Computed values

Measurements on CoP2 (P21/c) find a band gap of 0.34 eV (powder, temperature dependence of resistivity). We ran HSEsol on monoclinic cobalt diphosphide [P2₁/c, monoclinic] and found that its computed E_gap is 0.63 eV.
We ran revPBE on monoclinic NaAsS₂ [P2₁/c, monoclinic] (remark: it relaxed far from the starting structure) and found that its E_f is -0.58 eV atom⁻¹.
We ran RPBE on cubic perovskite cesium lead chloride and found that its E_f is -1.54 eV atom⁻¹.
We ran MS2 on monoclinic hexavanadium tridecaoxide [C2/m, monoclinic] and found that its m_spin(V) is 0.75 Bohr magnetons and its m_spin(O) is 0.14 Bohr magnetons.
When skutterudite CeRu₄P₁₂ is calculated with optB86b-vdW, the m_spin(Ce) is 0.00 Bohr magnetons.
Measurements on TbB4 (P4/mbm) find a volume of 10.22 Å³/atom (diffraction). When TbB4 [P4/mbm] is calculated with BLYP, the atomic volume is 10.5 Å³ per atom.
Measurements on TlCl (Pm-3m) find a zone-centre TO phonon of 63 cm⁻¹ (infrared reflectivity oscillator fit). When B2 thallium chloride is calculated with HSE06+D3 (remark: D3 may have made this false), the long-wavelength transverse optical (TO) phonon frequency is 55.7 cm-1.
As measured, Ta2C (P-3m1) has a formation enthalpy of -51 kcal/mol (298 K). We ran r2SCANh on anti-CdI2-type tantalum hemicarbide and found that its E_f is -0.75 eV atom⁻¹.
When orthorhombic Re₂P [Pnma, orthorhombic] is calculated with RPBE, the shear modulus of a randomly oriented polycrystal is 180 GPa, the polycrystalline elastic modulus E is 447 GPa, the isotropic Poisson ratio ν is 0.242, the second-order elastic constant C11 is 614 GPa, the second-order elastic constant C12 is 195 GPa and the second-order elastic constant C13 is 181 GPa.
As measured, FeSi2 (Cmce) has a volume of 12.54 Å³/atom (diffraction). When orthorhombic iron disilicide is calculated with r2SCAN+D3, the atomic volume is 12.0 Å³ per atom.
In the lab, CrSi (P213) shows a formation enthalpy of -15 kcal/mol, or -0.325 eV/atom (298 K). We ran DFT (PBE) on CrSi [P213] and found that its E_f is -0.29 eV atom⁻¹.
Experiment gives AlAs (F-43m) a highest zone-centre phonon of 363 cm⁻¹ (zinc blende, Raman). When zinc-blende aluminum arsenide is calculated with SCAN (remark: without LO-TO splitting), the ω_max(Γ) is 361 cm-1.